DFT results

We ran PET-OMat-S (machine-learned potential) on a neutral tellurium-on-zinc antisite (Te_Zn) in ordered Zn0.4Cd0.6S0.8Te0.2 (I-4m2) (30-atom cell, from the pure elements) and found that its defect formation energy is 2.87 eV.
We ran LAK on antimony-site selenium (Se_Sb) (next to 1 Al and 3 In) in ordered In0.25Al0.75As0.25Sb0.75 (R3m) (8.33% Se) and found that its calculated widest gap near the Fermi level is 0.671 eV and its calculated gap between filled and empty levels is 0.000 eV.
When undoped MgSiN2 (wurtzite-type superstructure, orthorhombic, Pna21) is measured, the band gap is 5.6 eV (powder, X-ray absorption and emission spectroscopy). When silicon-site aluminum (Al_Si) in orthorhombic magnesium silicon nitride (12.5% Al) is calculated with HSE03 (remark: doubtful: the moment doesn't fit the electron count, so bands are partly filled on this k-mesh), the calculated widest gap near the Fermi level is 4.914 eV, the calculated gap between filled and empty levels is 0.000 eV, the net spin moment of the cell is 0.501 μB and the largest spin moment on one atom is 0.067 μB.
When selenium-site antimony (Sb_Se) in a sheet of ordered InSe0.5S0.5 (1 in 8) is calculated with WC, the net spin moment of the cell is 0.998 μB and the largest spin moment on one atom is 0.391 μB.